Calculated properties

When TiC/HfO$_{2}$/SiO$_{2}$ (t_HfO$_{2}$ = 1.8 nm, t_SiO$_{2}$ = 0.7 nm, O plane with 3 N, contact plane with 4 Hf) is calculated with GGA-PBEsol, the work of separation is 8.60 J/m2.
We ran r²SCAN on BaAl3 in P-1 (no spin) and found that its density ρ is 3.54 g/cm^3, its atomization energy per atom is 3.46 eV/atom and its DOS at E$_{F}$ is 0.175 per eV per atom.
We ran DD-r2SCANH with spin-orbit coupling on PbFCl-type CaBrF in P4/nmm, no. 129 and found that its calculated band gap E$_{g}$ is 8.02 eV.
We ran rev-vdW-DF2 on TlAl4P3S2 in P-4m2 and found that its E$_{f}$ is -0.75 eV/atom.
When 10-micron-thick 4H-SiC at a doping level of 1e16/cm³ is calculated with PBE bands corrected to HSE06 with PBE electron-phonon scattering, in energy-diffusion and device equations, the V_(BR) is 1020 V.
We ran a learned potential, on slabs that it relaxed and DFT didn't on NbO2 in I41/a and found that its Wulff-averaged surface energy from slabs optimized by a machine learning interatomic potential without DFT relaxation is 1.50 J/m2, its fractional contribution of the dominant facet family to the Wulff surface area, using MLFF-relaxed rather than DFT-relaxed slabs is 41 %, its flatness of the equilibrium crystal shape from slabs relaxed with a machine-learning potential rather than DFT is 1, its equilibrium crystal shape (ECS) elongation from MLFF-relaxed slabs without DFT relaxation is 1.07 and its sphericity Ψ of the Wulff construction from slabs optimized with a machine-learned interatomic potential and not with DFT is 0.93.
We ran GGA-PBE on the LaAu (100) surface in Pnma, no. 62 and found that its surface energy σ is 0.84 J/m2.
We ran our DFT code (PBEsol) on Si: silicon with 1 As and 1 C added, and 3 Si removed, structure d05191 and found that its energy change from the start is -0.47 eV.
We ran DD-r2SCANH with spin-orbit coupling on layered LiRhO$_{2}$ and found that its calculated band gap E$_{g}$ is 3.50 eV.
We ran HSE06 on CsSn$_{2}$BrCl$_{4}$ in I4/mcm, no. 140 and found that its calculated band gap E$_{g}$ is 3.41 eV.
We ran HSE06 on GaGe$_{14}$VO$_{32}$ in Cm, no. 8 and found that its calculated band gap E$_{g}$ is 2.38 eV.
When La$_{2}$GeI$_{2}$ in R$\bar{3}$m, no. 166 is calculated with r2SCAN+rVV10, the sliding energy barrier is 1.33 meV/Å².
When the (131) surface of YNiGeSi in Cmcm is calculated with RPBE, the RPBE energy barrier for dissociative chemisorption of H$_{2}$(g) is 0.19 eV, the dissociation barrier of adsorbed H$_{2}$ (RPBE) is 0.36 eV, the RPBE transition-state energy for H$_{2}$ dissociation is 0.19 eV, the DFT-RPBE adsorption energy E$_{ad}$ of molecularly adsorbed H$_{2}$ is -0.17 eV and the final-state energy E$_{FS}$ for H$_{2}$ dissociation (adjacent fragments, RPBE) is -0.03 eV.
When LaRh in Pm$\bar{3}$m, no. 221 is calculated with r2SCAN+rVV10, the net magnetic moment μ is 0.00 μB per atom.
When Ag2PdTiO6 in C2/m is calculated with rev-vdW-DF2, the net magnetic moment μ is 0.00 μB per atom.
We ran VASP (PBEsol with hybrid band edges) on InP doped to 10^17.6 cm⁻³ with magnesium, grown at 720 °C in 10^−1 bar of hydrogen with the anion chemical potential a fraction 1 of the way from the anion-poor to the anion-rich limit, and subsequently annealed at 550 °C and found that its log10 of the free hole concentration p in cm⁻³ is 17.39, its acceptor transition level relative to the VBM is 0.0331 eV, its log10 of the compensating charge density in cm⁻³ is 16.93 and its supersaturation in energy terms is 0.242 eV.
When PbO2 in P-3m1 is calculated with rev-vdW-DF2, the atomic volume is 14.9 Å³/atom. Experimentally, PbO2 (P42/mnm) has a volume of 13.87 Å³/atom (diffraction).
We ran GGA-PBE on the B2 LaCd (110) surface and found that its work function Φ is 3.18 eV.
We ran G₀W₀@r2SCAN on anatase (TiO$_{2}$) and found that its calculated E$_{g}$^G₀W₀ is 3.73 eV. When TiO2 (I41/amd) is measured, the band gap is 3.2 eV (anatase, bulk).
We ran r2SCAN+rVV10 on the BaUO$_{4}$ (123) surface in I4$_{1}$/a, no. 88 (remark: perhaps lowered by a distortion) and found that its surface energy σ is 0.37 J/m2.
When the Ba$_{3}$Ta$_{5}$N$_{10}$ (010) surface in Cm, no. 8 is calculated with GGA-PBE (remark: perhaps lowered by a distortion), the surface energy σ is 0.98 J/m2.
When GdPdTl in P$\bar{6}$2m, no. 189 is calculated with r²SCAN, the atomic volume is 22.6 Å³/atom. As measured, it has a volume of 22.09 Å³/atom (diffraction).
When Mg$_{4}$Ni$_{3}$Si$_{4}$ in Pm, no. 6 is calculated with r²SCAN, the calculated band gap E$_{g}$ is 0.00 eV.
We ran r2SCAN+rVV10 on AgH in F$\bar{4}$3m, no. 216 and found that its atomic volume is 11.2 Å³/atom.